Simulation summary

With DFT-PBE, we obtain for cubic ordered Al₀.₂₅In₀.₇₅P (space group P4̄3m, cubic) a theoretical bandgap energy of 1.07 eV. In the lab, Al0.25In0.75P (alloy, P63mc) shows a band gap of 2.05 eV (nanostructure, 300 K, cathodoluminescence).
With HSEsol, we obtain for monoclinic MnCdSSe (space group Cm, monoclinic) (+1.2% shear strain between [010] and [001]) a theoretical bandgap energy of 2.27 eV.
With rev-vdW-DF2, we obtain for AlN (+3.6% biaxial strain in the (0001) plane) a theoretical bandgap energy of 3.43 eV. When unstrained AlN (wurtzite, P63mc) is measured, the band gap is 5.9 eV (300 K).
With PBE0@PBE, we obtain for ZrSiO4 (space group I41/amd) (-1.5% uniaxial strain along [110]) a theoretical bandgap energy of 7.50 eV. In experiments on unstrained ZrSiO4 (I41/amd), the band gap is 7.1 eV (estimate from synchrotron-excited luminescence spectra).
Calculations on orthorhombic AuAgS (space group Fddd, orthorhombic) with DFT-PBE (remark: doubtful: the k-points may have missed a band edge, or a crossing of bands) yield a theoretical bandgap energy of 0.31 eV.
Calculations on tetragonal ordered Mg₀.₂₅Zn₀.₇₅O (space group I4̄2m, tetragonal) (+3% biaxial strain in the (001) plane) with PBE+D3(BJ) yield a theoretical bandgap energy of 1.24 eV. Experiment gives Mg0.25Zn0.75O (alloy, P63mc) a band gap of 3.83 eV (film, optical absorption).
Calculations on cubic ZrOSe (space group F4̄3m, cubic) with WC yield a theoretical bandgap energy of 0.88 eV.
Calculations on Nb2O5 (space group Pmmn) with DFT-PBEsol yield a theoretical bandgap energy of 2.18 eV. In experiments on Nb2O5 (amorphous), the band gap is 3.4 eV.
With HSE06@PBE, we obtain for a two-dimensional structure of Ga₆Te₃Se₂S a theoretical bandgap energy of 2.15 eV.
With GW (G0W0 from PBE), we obtain for tetragonal TaYO₄ (space group P4̄m2, tetragonal) a theoretical bandgap energy of 3.78 eV. Experiment gives TaYO4 (phase not stated) an optical gap of 5.1 eV (absorbance spectrum).
Calculations on tetragonal SnCdS₂ (space group P4/nmm, tetragonal) with HSEsol yield a theoretical bandgap energy of 0.00 eV.
Calculations on cubic PtAu₂Ag (space group F4̄3m, cubic) with RPBE yield a theoretical bandgap energy of 0.00 eV.